Calculated properties

SnNiSb [F-43m] by r2SCAN+rVV10 -> density of states within about 0.2 eV of the Fermi level 0.566 states/eV per atom, mean Fermi velocity 7.186 10⁵ m/s
ScTa2Zn6 [P6/mmm] by TM -> formation energy -0.1 eV/atom
HfZrTa2Si2 [I4mm] by DFT (PBEsol) -> elastic constant C33 351.8 GPa, elastic constant C44 88.46 GPa, Poisson's ratio (Hill average) 0.324
Mg3BN3 [P4/mmm], -2.4% uniaxial strain along [001] by PET-OMat-S (machine-learned potential) -> energy relative to the unstrained cell 4.220 meV/atom, uniaxial stress, positive in tension -5.169 GPa
CsMg4As3 [P4/mmm] by DFT (PBEsol) (remark: doubtful) -> mean electronic relative permittivity 7.697, mean lattice thermal conductivity at 300 K 2.082 W/(m K), lattice thermal conductivity across the c axis at 300 K 2.795 W/(m K), mean lattice thermal conductivity at 300 K with a single isotope of each element 2.139 W/(m K), long-wavelength refractive index (mean over directions) 2.774
BaPdO3 [R-3] by HSE06 hybrid DFT -> electron effective mass 2.25 m_e
CrRh2Sn [I4/mmm], uniaxial strain ∥ [110]: +2%, transverse dimensions constant by HSE03 -> density of states within about 0.4 eV of the Fermi level 0.387 states/eV per atom, largest spin moment on one atom 3.551 μB, energy relative to the unstrained cell 5.827 meV/atom, uniaxial stress, positive in tension 5.883 GPa
Hf2CuGe [P4/mmm] by DFT (PBEsol) -> volume 17 Å³/atom
BaAg2SiTe3Se [Cm] by r2SCAN meta-GGA -> mean distance from Te to its nearest neighbour 2.517 Å
GdSeF [P4/nmm] by PBEsol+U -> largest spin moment on one atom 6.869 μB
CaBeSe2 [I-42d] by r2SCAN meta-GGA -> volume 22 Å³/atom
Ru7Rh [Fm-3m] by r2SCAN meta-GGA -> volume 14 Å³/atom
AsPO2F2 [P1] by rVV10 -> density 3.121 g/cm³, mean distance to the nearest neighbour 1.695 Å, mean distance from P to its 3 nearest neighbours 1.637 Å
Na2MnI5Br [I4mm] by HSE06 hybrid DFT -> calculated band gap 0.0 eV
CaLaAgSe3 [P21/m] by DFT (PBEsol) (remark: doubtful) -> mean electronic relative permittivity 8.125, mean lattice thermal conductivity at 300 K 1.544 W/(m K), mean lattice thermal conductivity at 300 K with a single isotope of each element 1.555 W/(m K), long-wavelength refractive index (mean over directions) 2.850
titanium monosulfide [P-6m2] by rVV10 (remark: without LO-TO splitting) -> highest zone-center phonon 357 cm-1
L21 TiCu2Al, +1.6% equibiaxial strain in (001) by r2SCAN meta-GGA (remark: without LO-TO splitting) -> highest zone-center phonon 309 cm-1
Y2PtTe [R3m] by r2SCAN+SOC -> formation energy -1.4 eV/atom
SrAl2 [P6/mmm] by DFT-LDA (remark: without LO-TO splitting) -> highest zone-center phonon 343 cm-1
W2IrCo [I4/mmm] by HSE12s -> lowest optical phonon at the zone centre (negative if imaginary) 133.9 cm⁻¹
NaBaAgSnSe4 [I-4] by HSE06 hybrid DFT -> volume 29 Å³/atom
AgH4WNS4 [I-4] by vdW-DF2 (remark: without LO-TO splitting) -> highest zone-center phonon 3185 cm-1
InMoO4F [C2/m], under uniaxial strain of +1.5% in the [001] direction by DFT (PBEsol) -> static dielectric constant 6
aluminum antimonide [P42/mnm], under uniaxial strain of -1.5% in the [110] direction by DFT (PBEsol) -> volume 31 Å³/atom [lab value: unstrained AlSb (F-43m): volume = 28.86 Å³/atom (diffraction)]
Ta2V3Ge [R-3m] by MACE-MPA-0 (machine-learned potential) -> bulk modulus 184 GPa
ScHAt2 [P63/mmc], same cell size and shape as YHAt2 by HSE06+D3 -> calculated band gap 2.6 eV
KNa2RbAg2Bi2 [Pm] by WC (remark: doubtful: it includes the strain energy of another functional's geometry) -> energy of mixing from K3RbAg2Bi2 and Na3RbAg2Bi2 in the Pm structure 14.32 meV/atom
B2NP [P-4m2], P = 2 GPa by HSE06 hybrid DFT (remark: without LO-TO splitting) -> highest zone-center phonon 961 cm-1
CsK2Br3 [P-3m1] by DFT-LDA -> electron effective mass 0.36 m_e
SrMgZnGa2 [I-4m2] by DFT (PBEsol) -> bulk modulus 51 GPa
Au2NiIn [I-4m2] by HSE06 hybrid DFT -> density of states within about 0.2 eV of the Fermi level 0.334 states/eV per atom, mean Fermi velocity 9.050 10⁵ m/s
Pt3RhCu2Al6 [I4mm] by r2SCAN meta-GGA -> lowest optical phonon at the zone centre (negative if imaginary) 53.30 cm⁻¹